{"compound": "cubic TiRuCoGa", "space_group": "F-43m", "system": "at 4 GPa", "method": "HSE06", "average volume per atom [Å^3/atom]": 12.7}
{"compound": "trigonal GaAl₂P₂As", "space_group": "P3m1", "method": "CHGNet 0.3.0 (machine-learned potential)", "average volume per atom [Å^3/atom]": 21.7}
{"compound": "rhombohedral Ga₃BP₄", "space_group": "R3m", "method": "MACE-MPA-0 (machine-learned potential)", "ΔHf [eV per atom]": -0.22}
{"compound": "rhombohedral Ga₄AlN₂As₃", "space_group": "R3m", "system": "+1% biaxial strain in the (0001) plane", "method": "LDA", "average volume per atom [Å^3/atom]": 17.7}
{"compound": "tetragonal Hf₂GeN₄", "space_group": "I-42d", "method": "HSE06", "calculated bandgap [eV]": 2.77}
{"compound": "orthorhombic SnGeSi₂O₈", "space_group": "Immm", "method": "PET-OMat-S (machine-learned potential)", "lowest zone-center optical phonon frequency (negative if imaginary) [1/cm]": 120.6, "isotropic average of the lattice thermal conductivity tensor at 300 K [W/(m K)]": 17.05, "direction-averaged lattice contribution to the thermal conductivity at 300 K with every element isotopically pure [W/(m K)]": 17.60}
{"compound": "triclinic Ga₄In₂N₂Sb₃As", "space_group": "P1", "method": "PBEsol", "ΔHf [eV per atom]": -0.07}
{"compound": "cubic AgTeF₆", "space_group": "Fm-3m", "system": "+0.8% biaxial strain in the (111) plane", "method": "HSE06", "lowest zone-center optical phonon frequency (negative if imaginary) [1/cm]": 34.72}
{"compound": "cubic perovskite cesium cadmium chloride", "method": "PBEsol", "average volume per atom [Å^3/atom]": 28.3, "measured": "volume 28.12 Å³/atom (diffraction)"}
{"compound": "orthorhombic Sn₂GeSi", "space_group": "Pmm2", "system": "at 0.5 GPa", "method": "PBEsol", "average volume per atom [Å^3/atom]": 27.4}
{"compound": "cubic CaZrF6", "space_group": "Fm-3m", "method": "PBEsol", "ΔHf [eV per atom]": -3.85}
{"compound": "C", "space_group": "Fd-3m", "system": "+1.12% shear strain between [001] and [110]", "method": "r2SCAN", "E_strained − E_unstrained [meV atom⁻¹]": 1.296, "τ_shear [GPa]": 6.572}
{"compound": "orthorhombic La₄Pt₂Si₅Ge", "space_group": "Fmm2", "method": "HSE06", "N(E) within ~0.4 eV of EF [states/eV per atom]": 0.367, "mixing enthalpy with respect to Pmm2 La₂PtGe₃ and Pmm2 La₂PtSi₃ [meV atom⁻¹]": -5.249}
{"compound": "monoclinic titanium disulfide", "space_group": "P2₁/c", "method": "GFN1-xTB (tight binding)", "average volume per atom [Å^3/atom]": 17.3, "measured": "TiS2 (C2/m): volume 39.12 Å³/atom (diffraction)"}
{"compound": "tetragonal IrNi", "space_group": "P4/mmm", "method": "PET-OMAD-S (machine-learned potential)", "elastic stiffness c44 [GPa]": 180.6, "polycrystalline Poisson's ratio ν (Hill average)": 0.286, "longitudinal wave velocity of the polycrystalline aggregate [km s⁻¹]": 5.263, "isotropic aggregate VS [km s⁻¹]": 2.881, "elastic Debye temperature θD [K]": 414.6}
{"compound": "tetragonal WPtRu", "space_group": "P4/nmm", "system": "on the lattice of WPtCu", "method": "r2SCAN", "N(E) within ~0.2 eV of EF [states/eV per atom]": 0.745, "intraband plasma frequency ωp (isotropic average) [eV]": 5.297, "free-carrier plasma energy in the ab plane [eV]": 6.205, "directionally averaged resistivity–mean free path product [10⁻¹⁶ Ω m²]": 8.655, "resistivity–mean free path product in the basal plane [10⁻¹⁶ Ω m²]": 6.393, "ρ0λ along c [10⁻¹⁶ Ω m²]": 29.58}
{"compound": "TaTiCN", "space_group": "Imm2", "method": "r²SCAN+rVV10", "remark": "doubtful: it includes the strain energy of another functional's geometry", "ΔHf [eV per atom]": -0.88}
{"compound": "La3AgN3", "space_group": "P4/mmm", "method": "HSEsol", "N(E) within ~0.2 eV of EF [states/eV per atom]": 0.272}
{"compound": "In2SnS5", "space_group": "P1", "method": "r2SCAN", "calculated Eg^dir [eV]": 1.839}
{"compound": "orthorhombic Ga₅Al₃As₈", "space_group": "Amm2", "method": "HSE06", "largest normal-mode wavenumber at the simulation cell's Brillouin-zone center [1/cm]": 376.6}
{"compound": "trigonal PbGe₈Si₃", "space_group": "P3m1", "method": "GFN1-xTB (tight binding)", "average volume per atom [Å^3/atom]": 25.1}
{"compound": "tetragonal BaMn₂Bi₂", "space_group": "I4/mmm", "method": "BEEF-vdW", "maximum atom-resolved spin moment [μ_B]": 3.971, "measured": "ordered moment 3.83 μB (ThCr2Si2-type, single crystal, for Mn, 4 K, single-crystal neutron diffraction)"}
{"compound": "Y4AsP2Se", "space_group": "P2/m", "system": "-0.75% biaxial strain in the (001) plane", "method": "r2SCAN", "remark": "without LO-TO splitting", "highest optical phonon frequency at Γ [1/cm]": 311}
{"compound": "tetragonal Cd₂SnSiBi₄", "space_group": "I-42m", "method": "r2SCAN", "lowest zone-center optical phonon frequency (negative if imaginary) [1/cm]": 13.77}